Simulation summary

[AM05] Ge3Si (R3m), +2% biaxial strain in the (0001) plane: volume = 23 Å³ per atom
[MACE-MPA-0 (machine-learned potential)] TaRu (Cmmm): volume = 16 Å³ per atom; vs measured: TaRu (P4/mmm): volume 15.96 Å³/atom (diffraction)
[SevenNet-0 (machine-learned potential)] ZrVLi (No. 129), at p = 2.5 GPa (remark: doubtful: it relaxed to a cell whose proportions differ from the given one's by over 8%): volume = 18 Å³ per atom
[r2SCAN+SOC] MgHg2Zn2S5 (No. 44): volume = 23 Å³ per atom